Calculated properties

Task: estimate the DSH result for the point defect Co$_{Te}$ in gamma-tellurium dioxide (sublattice concentration 1/8).
Answer: theoretical widest gap near the Fermi level 2.470 eV, theoretical gap between filled and empty levels 2.470 eV, net spin moment of the cell 5 μB and largest spin moment on one atom 3.287 μB
In experiments on undoped TeO2 (P43212), the band gap is 3.69 eV (powder, 295 K, diffuse reflectance).